orthorhombic V₂NbC (Cmcm, #63)
functional: vdW-DF3-opt2
volume: 11.8 Å³ per atom

orthorhombic ZnBaF₄ (Cmcm, #63)
functional: r2SCAN meta-GGA
formation energy: -3.39 eV per atom

tetragonal Pd₃Ti (I4/mmm, #139)
functional: r2SCAN meta-GGA
formation energy: -0.63 eV per atom
measured: Pd3Ti (P63/mmc): formation enthalpy = -260 kJ/mol

orthorhombic ordered Ga₀.₂₅Al₀.₇₅P₀.₇₅Sb₀.₂₅ (Amm2, #38)
functional: GFN1-xTB (tight binding)
bulk modulus: 69 GPa

SrO (P63/mmc), started as P63/mmc
functional: rigid-ion Morse (force field)
volume: 21.0 Å³ per atom
measured: SrO (Fm-3m): volume = 14.99 Å³/atom (diffraction)

rhombohedral Hf₃S₃Se₂Te (R3, #146)
functional: optB88-vdW
volume: 25.2 Å³ per atom

monoclinic CoB₂O₄ (C2/c, #15)
functional: PBEsol+U
remark: not the ground state
magnetic moment: 0.43 μB per atom

orthorhombic Bi₂Ba₂O₇ (Imma, #74)
functional: HSE06 hybrid DFT
lattice constant a: 7.965 Å
lattice constant b: 11.00 Å
lattice constant c: 8.144 Å
density: 7.491 g/cm³
mean distance to the nearest neighbour: 2.167 Å

trigonal Ga₂H₂IBr₃ (P3m1, #156)
functional: optB88-vdW
formation energy: -0.32 eV per atom

monoclinic NbLaBa₂O₆ (C2/m, #12)
functional: r2SCAN meta-GGA
volume: 16.2 Å³ per atom
measured: volume = 15.61 Å³/atom (300 K, diffraction)

hexagonal InTaTiC (P6₃mc, #186)
functional: r2SCAN meta-GGA
density: 9.742 g/cm³
mean distance to the nearest neighbour: 2.355 Å
lattice constant a: 3.119 Å
lattice constant c: 14.39 Å
mean distance from the Ta site to its 3 nearest neighbours: 2.189 Å

monoclinic NiCuBa₂O₄ (C2/m, #12), (001) in-plane biaxial strain of -3%
functional: SCAN0
magnetic moment: 0.12 μB per atom

rhombohedral SnCdLi₂Br₆ (R3, #146), (101̄0) in-plane biaxial strain of +1.5%
functional: MACE-MPA-0 (machine-learned potential)
lowest optical phonon at the zone centre (negative if imaginary): 37.02 cm⁻¹

tetragonal ordered ZnSn₀.₅Si₀.₅As₂ (I4̄2m, #121), at p = 0.5 GPa
functional: TASK
calculated band gap: 0.78 eV

InAlPSb (Pmm2), at 1 GPa
functional: DFT (PBEsol)
remark: without LO-TO splitting
highest zone-center phonon: 378 cm⁻¹

rhombohedral ordered GaP₀.₂As₀.₈ (R3m, #160)
functional: DFT (PBEsol)
electron effective mass: 0.04 electron masses